DFT results

formula & space group & system & method & remark & result & experimental value \\
\hline
PtNi$_{3}$Ga$_{4}$ & R3 & +1.5% equibiaxial strain in (0001) & MS2 & - & density of states within about 0.2 eV of the Fermi level 0.324 states/eV per atom & - \\
Nb$_{4}$TaN$_{5}$ & C2/m & - & PET-OMat-S (machine-learned potential) & - & volume 11.1 Å³ per atom & - \\
Y$_{2}$In$_{3}$BP$_{6}$ & Cm & - & PET-OMat-S (machine-learned potential) & - & volume 24.0 Å³ per atom & - \\
InAl$_{4}$Sb$_{5}$ & Cm & - & HSE06 & - & calculated smallest direct gap 1.912 eV & - \\
Ni2B & I4/mcm & -1% biaxial strain in the (100) plane & PBE & doubtful & mean in-plane stress, positive in tension -3.689 GPa & - \\
CdI2-type FeBr2 & P-3m1 & +1% uniaxial strain along [11-20] & LDA & - & volume 22.7 Å³ per atom & unstrained FeBr2 (P-3m1): volume 25.63 Å³/atom (293 K, diffraction) \\
Ti$_{12}$In$_{2}$TlSn & P$\bar{6}$m2 & - & MACE-MPA-0 (machine-learned potential) & - & energy of formation -0.15 eV per atom & - \\
CuInSn & I4mm & - & PBE+D3(BJ) & - & energy of formation 0.09 eV per atom & - \\
Sn$_{4}$S$_{5}$Se$_{3}$ & - & two-dimensional structure & optB86b-vdW & doubtful & electron affinity 5.18 eV & - \\
tetradymite-type Sb2SeTe2 & R-3m & +3% uniaxial strain along [11-20], other dimensions held & LDA & - & energy relative to the unstrained cell 6.954 meV/atom; uniaxial stress, positive in tension 2.472 GPa & - \\
Sc$_{4}$GaN$_{5}$ & I4/mmm & - & PBE & - & volume 11.3 Å³ per atom & - \\
ScCu2GaO4 & P-31m & - & MACE-MPA-0 (machine-learned potential) & - & transverse speed of sound in a polycrystal 3.029 km/s; elastic Debye temperature 438.3 K & - \\
CoNi2Cu & Cmmm & - & EAM (force field) & - & lowest optical phonon at the zone centre (negative if imaginary) 126.7 cm⁻¹ & - \\
ScGe$_{2}$SbSe$_{5}$ & - & two-dimensional structure, under an in-plane biaxial strain of -1.5% & PBEsol & - & calculated band gap 0.65 eV & - \\
Pt$_{2}$Ni$_{2}$GeSi$_{3}$ & Pm & ε_[001] = +1.2%, uniaxial & PBE & - & volume 14.2 Å³ per atom & - \\
orthorhombic CoSb$_{2}$ & - & -1% equibiaxial strain in (010) & PBEsol & - & longest distance from Co to its first shell of neighbours 2.512 Å; strain normal to the (010) plane 0.421 % & - \\
InGaSb$_{2}$ & R$\bar{3}$m & - & LAK & doubtful: it includes the strain energy of another functional's geometry & energy of formation 0.10 eV per atom & - \\
In5AlN6 & P-4m2 & +0.75% biaxial strain in the (001) plane & LDA & - & volume 14.5 Å³ per atom & - \\
Hf$_{8}$Mo$_{4}$CN$_{3}$ & P$\bar{3}$m1 & - & PBE & doubtful: it includes the strain energy of another functional's geometry & energy of formation -0.62 eV per atom & - \\
Al$_{5}$P$_{4}$As & I$\bar{4}$ & uniaxial [001] strain of +2.4%, laterally clamped & PBEsol & - & energy relative to the unstrained cell 4.522 meV/atom; uniaxial stress, positive in tension 2.922 GPa & - \\
CuReS$_{2}$Se$_{2}$ & P3m1 & - & PET-OMat-S (machine-learned potential) & doubtful: it includes the strain energy of another functional's geometry & energy of formation 0.06 eV per atom & - \\
In$_{2}$GaSb$_{2}$Bi & Imm2 & ε_[001] = -3%, uniaxial & PBEsol & - & lattice constant a 4.625 Å; lattice constant b 4.639 Å; lattice constant c 18.68 Å; density 6.232 g/cm³; mean distance to the nearest neighbour 2.763 Å; shortest distance from Ga to its first shell of neighbours 2.700 Å & - \\
2H-WS2 & P63/mmc & - & vdW-DF-C09 & - & calculated band gap 0.85 eV & band gap 1.3 eV (approximate) \\
CoSBr & Pmmn & - & rVV10 & - & net moment 0.02 μB per atom & - \\